First-principles data

GFN1-xTB (tight binding) gives gallium phosphide (GaP) a volume of 22.5 Å³/atom. When it is measured, the volume is 20.24 Å³/atom (diffraction).

DFT (r2SCAN) gives Cs2AgAuO2 (C2/m) (1 + 1 superlattice) a mean distance from Au to its 2 nearest neighbours of 2.025 Å and a mean distance from Ag to its 2 nearest neighbours of 2.062 Å.

SevenNet-l3i5 (machine-learned potential) predicts that FeNiB2 (Amm2) has a formation energy of -0.29 eV/atom.

SevenNet-0 (machine-learned potential) predicts that bcc iron has a volume of 11.5 Å³/atom. When it is measured, the volume is 11.73 Å³/atom (diffraction).

MACE-MPA-0 (machine-learned potential) gives HfSn3Se4S4 (R3m) (1 + 1 superlattice) a formation energy of -0.62 eV/atom.

PBE+D3(BJ) gives tetragonal ordered GaP0.5Sb0.5 (P-4m2) a volume of 24.6 Å³/atom.

hybrid DFT (HSE06) gives a 2D form of ScBiSe2Te (180°-twisted bilayer with Te directly above non-interfacial Se) (remark: doubtful) an ionization potential of 3.89 eV.

PBEsol+SOC gives cubic BaZrO3 (Pm-3m) (remark: doubtful) a hole mass (harmonic mean over directions) of 1.230 m_e.